First-principles data

[PET-OMAD-S (machine-learned potential)] La5Pb3Cl in P63/mcm, Si substituting for Pb, 1 in 12: substitution energy = -0.08 eV
[HSEsol] In2AlAs3(11-20) slab in P3m1, No. 156, 4.3 Å thick: ionization energy = 5.77 eV
[LAK] Na3Cl2Br in P-6m2, (11-20) surface, 8.0 Å film: electron affinity = 2.11 eV
[PET-OMat-S (machine-learned potential)] Fe3CoPdNi in Amm2: formation energy = 0.01 eV/atom
[DFT (PBEsol)] KNaMg2As2 in P4mm, No. 99, neutral Vac_K defect, 24-atom simulation cell: mean outward shift of the defect site's first shell of neighbours = -0.112 Å, largest shift of a host atom = 0.303 Å
[TPSS] ordered Ga0.5Al0.5As in P2/m, No. 10, neutral As_Ga defect, 32-atom supercell, elemental reference states (remark: doubtful: it includes the strain energy of another functional's geometry): formation energy = 1.60 eV
[DFT (PBE)] Ca2NH in P-3m1, No. 164, O_N defect, site fraction 1/9: lattice constant a = 3.503 Å, lattice constant c = 6.112 Å, mean distance from the doped site to its 6 nearest neighbours = 2.425 Å, change in volume per atom = -1.064 %
[r2SCAN meta-GGA] Ti4Fe8SnC3 in Pm-3m: density of states within about 0.4 eV of the Fermi level = 0.199 states/eV per atom, shear modulus (Hill average) = 30.94 GPa, Young's modulus (Hill average) = 89.03 GPa, Poisson's ratio (Hill average) = 0.439
[DFT (PBE)] Zn2STe in P3m1, (11-20) surface, 6.1 Å film: calculated smallest direct gap = 2.231 eV
[DFT-LDA] ordered Cd0.5Zn0.5Cl2 in C2/m, No. 12, nanosheet, layer number N = 1 (remark: doubtful: it includes the strain energy of another functional's geometry): formation energy = -1.22 eV/atom
[PBE+D3(BJ)] ordered Sn0.5Si0.5O2(100) slab in I-4, No. 82, 7.9 Å thick: electron affinity = 5.44 eV
[PBE+D3(BJ)] WMo2S3Se3 in Cm, No. 8, nanosheet, layer number N = 1 (remark: doubtful): electron affinity = 3.69 eV
[DFT (PBEsol)] ε-TaN in P-62m, No. 189: density of states within about 0.2 eV of the Fermi level = 0.100 states/eV per atom
[DFT (PBE)] ordered Hf0.5Zr0.5O2(110) slab in I41/a, No. 88, 5.4 Å thick: ionization energy = 5.48 eV
[r2SCAN+D3(BJ)-ATM] WSTe in Cm, No. 8, nanosheet, layer number N = 1 (remark: doubtful): electron affinity = 3.74 eV
[DFT (PBE)] hexagonal close-packed Li: volume = 20.3 Å³/atom; vs experimental value: volume = 21.34 Å³/atom (78 K, diffraction)
[DFT-LDA] ordered AlAs0.75P0.25 in Pm, No. 6: formation energy = -0.25 eV/atom
[DFT (PBEsol)] TaGe2Sb in R3m, No. 160: density of states within about 0.2 eV of the Fermi level = 0.552 states/eV per atom, mean Fermi velocity = 3.836 10⁵ m/s
[vdW-DF] L12 Fe3Pd(111) slab in Pm-3m, No. 221, 6.4 Å thick: net magnetic moment = 2.18 μB/atom
[r2SCAN meta-GGA] purple plague (AuAl2), Cu_Au defect, site fraction 1/16 (remark: doubtful): density of states within about 0.4 eV of the Fermi level = 0.322 states/eV per atom
[PBEsol+D3(BJ)] HgInAlO4 in R3m, (11-20) surface, 5.0 Å film (remark: doubtful: it includes the strain energy of another functional's geometry): surface energy = 1.41 J/m2
[PBE+D3] ordered CdSe0.25S0.75 in P-43m, No. 215: volume = 26.2 Å³/atom
[HSE06 hybrid DFT] B1 GaN: calculated band gap = 1.89 eV; vs experimental value: GaN (hexagonal, P63mc): band gap = 3.44 eV (298 K)
[DFT (PBE)] VSiC2 in P3m1, No. 156, neutral Va_Si defect (site 1 of 2), 32-atom simulation cell (remark: doubtful: the average over energy may be far from the value at the Fermi level itself, and can even change the other way): density of states within about 0.4 eV of the Fermi level = 0.510 states/eV per atom